Computed values

Q: What does MACE-MPA-0 (machine-learned potential) give for Sr2TiZrO6 (P4/mcc, No. 124)?
A: The enthalpy of formation is -3.32 eV atom⁻¹.

Task: estimate the DFT (PBEsol) result for Pb5S3SeTe (R3m, No. 160).
Answer: enthalpy of formation -0.51 eV atom⁻¹

Q: What does r2SCAN meta-GGA give for In3Al5As8 (Amm2, No. 38) (remark: doubtful: it includes the strain energy of another functional's geometry)?
A: The enthalpy of formation is -0.52 eV atom⁻¹.

Task: estimate the PET-OMat-S (machine-learned potential) result for Ti2IrNiGe2 (Pmn2_1, No. 31).
Answer: enthalpy of formation -0.68 eV atom⁻¹

Q: What does MACE-MPA-0 (machine-learned potential) give for GeSi3C3Sn (Pmm2, No. 25)?
A: The enthalpy of formation is 0.20 eV atom⁻¹.

Experimentally, SiO2 (P41212) has a formation enthalpy of -909.5 kJ/mol (α-cristobalite, 298 K).
Q: What does DFT-LDA give for α-cristobalite silicon(IV) oxide (P4_12_12, No. 92)?
A: The enthalpy of formation is -3.14 eV atom⁻¹.

When Lu2O3 (Ia-3) is measured, the formation enthalpy is -1877 kJ/mol (powder, 298.15 K, assessed combustion calorimetry).
Q: What does SevenNet-l3i5 (machine-learned potential) give for A-type Lu2O3 (P-3m1)?
A: The enthalpy of formation is -3.61 eV atom⁻¹.

Q: What does DFT-LDA give for V3Bi2 (R-3m, No. 166)?
A: The enthalpy of formation is 0.15 eV atom⁻¹.

Q: What does DFT (PBE) give for GeSiO4 (Cmmm) (remark: doubtful: it includes the strain energy of another functional's geometry)?
A: The enthalpy of formation is -1.99 eV atom⁻¹.

Q: What does PW91 give for Si2CGe (R3m, No. 160) (remark: doubtful: it includes the strain energy of another functional's geometry)?
A: The enthalpy of formation is 0.40 eV atom⁻¹.

Q: What does r2SCAN meta-GGA give for Hf3W3C2N4 (P321)?
A: The enthalpy of formation is -0.81 eV atom⁻¹.

Task: estimate the PET-OMat-S+D3(BJ) (machine-learned potential) result for Bi3SbI12 (R3, No. 146).
Answer: enthalpy of formation -0.76 eV atom⁻¹

Q: What does DFT-LDA give for CsHfBr3 (P6_3/mmc, No. 194) (remark: doubtful: it includes the strain energy of another functional's geometry)?
A: The enthalpy of formation is -1.61 eV atom⁻¹.

Q: What does SevenNet-0 (machine-learned potential) give for Al3N2P (P3m1, No. 156)?
A: The enthalpy of formation is -0.90 eV atom⁻¹.

Q: What does DFT (PBE) give for MgZnCdO3 (Cm, No. 8) (remark: doubtful: it includes the strain energy of another functional's geometry)?
A: The enthalpy of formation is -1.59 eV atom⁻¹.

Q: What does PBE+D3(BJ) give for Zr2Se3S (Cm)?
A: The enthalpy of formation is -1.44 eV atom⁻¹.

Q: What does PBE+D3(BJ) give for AlIn3Ga2Se4S2 (Cm, No. 8)?
A: The enthalpy of formation is -0.57 eV atom⁻¹.

Q: What does r2SCAN meta-GGA give for InGa3Sb4 (Amm2) (remark: doubtful: it includes the strain energy of another functional's geometry)?
A: The enthalpy of formation is -0.21 eV atom⁻¹.

Task: estimate the LAK result for PdSeO3 (P21/m) (remark: doubtful: it includes the strain energy of another functional's geometry).
Answer: enthalpy of formation -0.81 eV atom⁻¹

Q: What does SevenNet-0 (machine-learned potential) give for Sn2GeZnO4 (Pm, No. 6) (remark: doubtful: it includes the strain energy of another functional's geometry)?
A: The enthalpy of formation is -1.22 eV atom⁻¹.

In experiments on ZrO2 (monoclinic, P21/c), the formation enthalpy is -1100.6 kJ/mol (298 K).
Task: estimate the SevenNet-l3i5 (machine-learned potential) result for rutile-type zirconium(IV) oxide.
Answer: enthalpy of formation -3.29 eV atom⁻¹

Task: estimate the PET-MAD-S 1.6 (machine-learned potential) result for Li2AgSn2 (I41/amd).
Answer: enthalpy of formation -0.33 eV atom⁻¹

As measured, Ge2Sb2Te5 (layered tetradymite-like, P-3m1) has a formation enthalpy of -96.16 kJ/mol (298 K, silver-saturated, extrapolated from 455-505 K, EMF of galvanic cells).
Q: What does DFT (PBE) give for GST225 (Cm, No. 8)?
A: The enthalpy of formation is -0.07 eV atom⁻¹.

Q: What does DFT (PBE) give for Cd10Se8TeS (C222, No. 21)?
A: The enthalpy of formation is -0.60 eV atom⁻¹.